Calculated properties

NaTiO<sub>3</sub> in #99 by PW91 => volume 14 Å³/atom
B2 YMg in #221 by optB86b-vdW => volume 27 Å³/atom; vs lab value: volume 27.37 Å³/atom (diffraction)